Simulation summary

CoNbTe2(100) [P21/c] by r²SCAN+rVV10 => workfunction 4.50 eV
O9ScV3(10-1) [P21/m] by r²SCAN => surface formation energy 0.45 J m-2
rutile GeO2 by G0W0 with the Wannier-Mott model (from r²SCAN) (remark: with the binding by the Wannier-Mott model) => calculated G0W0+BSE optical gap 4.21 eV, lowest direct excitonic transition energy from G₀W₀ and the Bethe–Salpeter equation 4.21 eV; vs observed: band gap = 4.68 eV (rutile, 10 K, optical absorption)
AgHf7O16 [P1] by r²SCAN (remark: the magnetic order is undecided) => total magnetic moment per atom 0.04 μB per atom
orthorhombic CaO3Zr by r²SCAN => orientationally averaged coefficient of linear thermal expansion αL at 300 K from fully quasiharmonic r²SCAN calculations 8.9 ppm/°C, fraction of the positive contribution to thermal expansion canceled by modes with negative Grüneisen parameters at 300 K (r2SCAN) 0.00 %; vs observed: linear thermal expansion coefficient = 10.3 10⁻⁶/K
CrRuV4 [Cmmm] by r²SCAN => compression modulus 239 GPa
LaCu2Ga3 [P6/mmm], (20-21) surface by r²SCAN => workfunction 3.74 eV
Bi7MoO28Si8 [P1] by r²SCAN => compression modulus 94 GPa
ZnNiGe2O6 [C2/c], neutral O vacancy, O-rich by r²SCAN+U => formation energy E_f 3.63 eV
Sc3Si2 [P4/mbm] by r²SCAN => equilibrium crystal shape (ECS) elongation 1.01, flatness of the crystal's equilibrium form 1, fractional area of the dominant set of symmetry-equivalent faces on the Wulff polyhedron 34 %, mean specific surface energy of the Wulff polyhedron 1.47 J m-2, formation energy E_f of 5 nm NPs -0.547 eV/atom, equilibrium morphology sphericity 0.97
Ge2LiN3(110) [Cmc21] by RPBE (remark: on (110), C nearest to Ge, H to N) => Ea(CH4(g) dissociative adsorption, RPBE) 1.128 eV, RPBE transition-state energy for CH4 dissociation 1.13 eV
Nb4W5 [I4/mmm] by r²SCAN => G 89 GPa, elastic modulus (E) 238 GPa
defect chalcopyrite Al2Se4Zn by the study of doping limits (r²SCAN, against HSE06's band edges) => n-type Fermi-level limit below EC 0.41 eV, p-type pinning level E_pin − E_VBM 0.88 eV
EuIn2 [P63/mmc] by r²SCAN => density ρ 7.50 g/cm^3, energy relative to the most stable decomposition products -67 meV atom⁻¹, cohesive energy 2.97 eV/atom, N(EF) 0.16 per eV per atom
CuIn3Se5 [P1] by r²SCANh => E_form -0.68 eV/atom
Zn3BeS4 [R3m] by the study of doping limits (r²SCAN+rVV10, against HSE06's band edges) => n-type Fermi-level limit below EC 1.00 eV, p-type pinning level E_pin − E_VBM -0.38 eV
Co9Hf2Th [R-3m] by r²SCAN => total magnetic moment per atom 0.87 μB per atom
In4Se3 [Pnnm] by r²SCAN => G 16 GPa, elastic modulus (E) 41 GPa; vs observed: Young's modulus = 47 GPa (ultrasonic pulse-echo)
SSe3Ti3(12-31) [P63/m] by r²SCAN => workfunction 4.60 eV
Bi10Te3 [R-3m] by r²SCAN+D4 => cell volume per atom 35.7 Å³ per atom
NiCo8Rh15S32 [R-3m] by HSE06 => calculated VBM–CBM gap 0.29 eV
low-pressure BMg3N3, compare: mixture by PBEsol against the same mixture relaxed again => formation energy with respect to competing phases (PBEsol) 59 meV atom⁻¹
CCl2Lu2 [R-3m] by HSE06 => calculated Eg^dir 1.85 eV, bandgap calculated with spin–orbit coupling (SOC) 1.68 eV
PtSbTi6(100) [Pm-3] by PBEsol => surface formation energy 1.97 J m-2
Cu2GaInS4 [I-4] by DD-r²SCANH with spin-orbit coupling => difference between the lowest direct and fundamental band gaps (E_dir − Eg) in DD-r2SCANH 0.00 eV
IrN2 [P21/c] by r²SCAN => compression modulus 367 GPa; vs observed: bulk modulus = 428 GPa
Cs4Fe2O5 [C2/c] by r²SCAN+U => density ρ 4.83 g/cm^3, energy relative to the most stable decomposition products -7 meV atom⁻¹
CaHfIr [P4/nmm] by r²SCAN => compression modulus 73 GPa
GeMn2 [Pnma] by r²SCAN => density ρ 6.74 g/cm^3, energy relative to the most stable decomposition products 13 meV atom⁻¹, cohesive energy 3.61 eV/atom, N(EF) 0.61 per eV per atom
orthorhombic MgGeN2 [Pna21] by derived from HSE06, and from the study of self-trapping (r²SCAN, with the carrier's self-interaction removed), with any spin-orbit correction => calculated energy gap, corrected for any spin-orbit coupling, minus the depth of the self-trapped hole (STH) state measured from the VBM 3.55 eV
Sc3Ga5O12 [Cm] by r²SCAN => E_form -2.74 eV/atom
B4C16N16VZn [P-3m1] by r²SCAN+rVV10 => G 9 GPa, elastic modulus (E) 23 GPa